| compound | space group | system | experimental value | theory | remark | result |
|---|---|---|---|---|---|---|
| Rb₃SbBr₆ | Fm3̄m | P = 6 GPa | - | DFT (PBEsol) | - | calculated smallest direct gap 2.543 eV |
| Mg2CdZnTe4 | Cm | -1.5% uniaxial strain along [001], other dimensions held | - | TPSSh | - | calculated smallest direct gap 2.245 eV |
| C₁₀H₁₀Br₄N₂Pt | C2/m | with the lattice vectors of C₁₀H₁₀Cl₄N₂Pt | - | r2SCAN+D3(BJ) | - | calculated smallest direct gap 0.991 eV |
| 87R-silicon carbide | - | [11̄00] axis strained uniaxially by +1.5% | unstrained SiC (3C, F-43m): smallest direct gap 6.0 eV (298 K) | DFT (PBEsol) | - | calculated smallest direct gap 2.938 eV |
| Sn2SeTe | Cm | -0.5% uniaxial strain along [100] | - | HSE06 hybrid DFT | - | calculated smallest direct gap 1.109 eV |
| xenon | Im3̄m | P = 4.5 GPa | Xe (solid, Fm-3m) at ambient pressure: band gap 9.33 eV | rMGGAC | - | calculated smallest direct gap 8.390 eV |
| manganese(II) selenide | P3̄m1 | - | MnSe (F-43m): band gap 3.4 eV (film) | rev-vdW-DF2 | - | calculated smallest direct gap 0.896 eV |
| SrCaS4 | P4/nbm | - | - | GW (G0W0 from r2SCAN) | - | calculated smallest direct gap 3.094 eV; median energy of the optical transitions 7.899 eV |
| Ca2ZrSnO6 | Pmm2 | on the lattice of Pb2ZrSnO6 | - | evGW@r2SCAN | - | calculated smallest direct gap 5.484 eV |
| MgZnSn₂Sb₄ | I4̄ | - | - | r2SCAN meta-GGA | - | calculated smallest direct gap 0.413 eV |
| AgAlHfSe4 | I-4 | - | - | HSE03 | - | calculated smallest direct gap 2.814 eV |
| C₇H₃F₂N | P2₁/m | P = 1.5 GPa | - | PBEsol0 | - | calculated smallest direct gap 5.138 eV |
| sulvanite Cu3VS4 | P-43m | - | - | GW (G0W0 from HSE06) | - | calculated smallest direct gap 2.598 eV |
| Na₄Y₂ScInS₈ | C2/m | (100)-plane biaxial strain: +3% | - | rVV10 | - | calculated smallest direct gap 1.066 eV |
| Li₂CdPbO₄ | P2/m | - | - | DFT (PBEsol) | doubtful: it relaxed to a cell whose proportions differ from the given one's by over 8% | calculated smallest direct gap 0.744 eV |
| silicon | C2/m | - | Si (Fd-3m): smallest direct gap 3.4 eV (298 K, at Γ), hole mass 0.49 m_e (300 K) | HSE06 hybrid DFT | - | calculated smallest direct gap 1.105 eV; hole mass (harmonic mean over directions) 0.255 m_e |